{"compound": "V6Cr2Mo3In", "space_group": "Immm", "system": "at 3 GPa", "method": "SCAN+rVV10", "density of states within about 0.4 eV of the Fermi level [states/eV per atom]": 0.753}
{"compound": "Au8Ag", "space_group": "I4/mmm", "method": "PET-OMAD-S (machine-learned potential)", "volume [Å³ per atom]": 17}
{"compound": "MgGe2I6", "space_group": "C2/m", "method": "DFT-HSE06", "computed band gap [eV]": 2.9}
{"compound": "NbW", "space_group": "Amm2", "system": "+0.8% uniaxial strain along [001]", "method": "DFT-r2SCAN", "density of states within about 0.2 eV of the Fermi level [states/eV per atom]": 0.642, "energy relative to the unstrained cell [meV/atom]": 0.367, "uniaxial stress, positive in tension [GPa]": 1.098}
{"compound": "SrH2F4", "space_group": "Fddd", "system": "on the lattice of CaH2F4", "method": "DD-RSH-CAM", "computed band gap [eV]": 14.6}
{"compound": "TaRu", "space_group": "P4/mmm", "system": "+1.5% uniaxial strain along [001]", "measured": "unstrained TaRu (P4/mmm): volume 15.79 Å³/atom (diffraction)", "method": "DFT-r2SCAN", "volume [Å³ per atom]": 16}
{"compound": "Ag-Cu compound AgCu", "space_group": "R-3m", "system": "+0.75% axial strain in the [0001] direction", "method": "DFT-PBEsol", "volume [Å³ per atom]": 14}
{"compound": "AlSb (aluminum antimonide)", "measured": "volume 28.86 Å³/atom (diffraction)", "method": "DFT-r2SCAN", "volume [Å³ per atom]": 29}
{"compound": "C36H30N4", "space_group": "P-1", "system": "at 2 GPa", "measured": "C36H30N4 (P-1) at ambient pressure: volume 10.29 Å³/atom (296 K, diffraction)", "method": "DFT (LDA)", "volume [Å³ per atom]": 8}
{"compound": "Ge5S2Se2Te", "space_group": "R3m", "method": "PET-OMat-S (machine-learned potential)", "shear modulus (Hill average) [GPa]": 20.21, "Young's modulus (Hill average) [GPa]": 50.91, "elastic constant C11 [GPa]": 80.21, "elastic constant C12 [GPa]": 24.76, "elastic constant C13 [GPa]": 25.43, "elastic constant C33 [GPa]": 34.30}
{"compound": "Zr-Ti-Zn-Ga compound ZrTiZnGa", "space_group": "I-4m2", "system": "ε_biax = -1.2% in the (001) plane", "method": "DFT-r2SCAN", "density of states within about 0.2 eV of the Fermi level [states/eV per atom]": 0.741, "mean Fermi velocity [10⁵ m/s]": 3.417, "energy relative to the unstrained cell [meV/atom]": 2.239, "mean in-plane stress, positive in tension [GPa]": -1.665}
{"compound": "Ag2CuAu9", "space_group": "C2/m", "method": "HISS", "density of states within about 0.4 eV of the Fermi level [states/eV per atom]": 0.208}